Compound & Symmetry & Method & Result & lab value \\
\hline
SnGeTe2 & R3m, no. 160 & perturbation theory (r2SCAN) & electronic permittivity, as AMSET was given it 31.8 & - \\
strontium metatantalate & Amm2, no. 38 & r2SCAN & volume 14 Å³/atom & SrTa2O6 (Pnma): volume = 13.12 Å³/atom (diffraction) \\
Na5Cu3Ti4O12 & C2/m & r2SCANh & net magnetic moment 0.0 μB/atom & - \\
Heusler Co2FeGa & - & r2SCAN & formation energy -0.3 eV/atom & formation enthalpy = -103 kJ/mol, or -0.267 eV per atom (give or take 0.027, at 298 K, by direct synthesis calorimetry) \\